Calculated properties

crystal	symmetry	theory	remark	volume [Å³ per atom]	lab value
trigonal ordered Mg0.5Zn0.5O	P3m1	HISS	-	11.7	-
orthorhombic HfZr2Tl6Ga3	Fmmm	HSE06	-	21.7	-
tetragonal CaCuSn	P4/nmm	r²SCAN	-	23.2	-
tetragonal silver orthosilicate	P42/n	PBEsol	doubtful: it relaxed to a cell whose proportions differ from the given one's by over 8%	14.1	volume = 14.75 Å³/atom (diffraction)
orthorhombic Nb3VS8	Imm2	r2SCAN+D3(BJ)	-	18.9	-
orthorhombic ordered Cs0.5Rb0.5NaSe0.5S0.5	Imm2	HSE06	-	31.0	-
triclinic ordered Al0.5Ga0.5PTe2Se2	P1	vdW-DF3-opt1	doubtful: it relaxed to a cell whose proportions differ from the given one's by over 8%	28.3	-
tetragonal AuCu3	I4/mmm	r²SCAN	-	13.0	AuCu3 (Pm-3m): volume = 13.08 Å³/atom (diffraction)
orthorhombic Co2Pt3Cu7	Cmmm	EAM (force field)	-	11.9	-
hexagonal Zr6IrSb2	P-62m	TM	-	21.4	-
tetragonal Li4OBr2	I4/mmm	PET-OMat-S (machine-learned potential)	-	15.4	-
tetragonal WPt5Cu4	P4/mmm	PET-OMat-S (machine-learned potential)	-	14.2	-
monoclinic SrOsO3	C2/m	r2SCAN+rVV10	-	15.1	-
Br2ICl	C2/m	rev-vdW-DF2	-	32.0	-
orthorhombic Sc5PBi3As	Imm2	PET-OMat-S (machine-learned potential)	-	24.3	-
rhombohedral Ca3Cu7Zn2	R-3m	N12	-	16.4	-